First-principles data

Crystal  Symmetry  System  expt.  Theory  Calculated minimum direct energy gap [eV]
TiO2-II  Pbcn  +3.6% shear strain between [001] and [100]  unstrained TiO2 (anatase, I41/amd): smallest direct gap = 3.98 eV (experiment quoted from earlier work)  DFT-PBEsol  2.708
SrSnSSe  P4/mmm  with the lattice vectors of SrPbSSe  -  DFT-HSE06  0.543